How well do first-principles methods describe C16H11Cl4CsO6 (P-1)?

### Volume
| source | value | notes |
|---|---|---|
| r2SCAN+rVV10 | 12.71 Å³/atom | calculated |
| measured | 13.37 Å³/atom | 200 K, diffraction |